Computed values

- Co1 Ga5 La1 [P4/mmm]: DFT (r2SCAN) lattice parameter a 4.300 Å, unit-cell parameter c 6.983 Å, crystallographic density Dx 7.028 g/cc, mean NN distance 2.650 Å
- Cd4 Hg1 Se2 Te3 [R3m]: hybrid DFT (HSE06) formation energy -0.57 eV/atom
- Al1 Cu1 S1 Se1 [I2_12_12_1]: hybrid DFT (HSE06) cell volume per atom 20.2 A^3/atom
- Xe [P6_3/mmc]: DFT-LDA orientationally averaged effective hole mass (harmonic average) 1.117 m_e
- Ru7Al3 [C2/m], on the lattice of Ru7Ga3: hybrid DFT (HSE06) calculated electronic band gap 0.00 eV
- Cd1 Ge1 O6 Te1 [P-31m]: r2SCAN+D3(BJ) lattice parameter a 5.163 Å, unit-cell parameter c 9.657 Å, crystallographic density Dx 6.089 g/cc, mean NN distance 1.953 Å, minimum first-shell coordination distance d_min of Ge 1.911 Å, longest Ge bond length in the first coordination shell 1.911 Å
- Br2 Cl4 Cs1 K1 Mn1 [I-4m2]: DD-r2SCANH calculated electronic band gap 2.27 eV
- InGaS3 [P61], -4.5% uniaxial strain along [0001]: HSE12s calculated electronic band gap 3.33 eV; vs experiment: unstrained InGaS3 (P61): band gap 2.73 eV (imaging spectroscopic ellipsometry)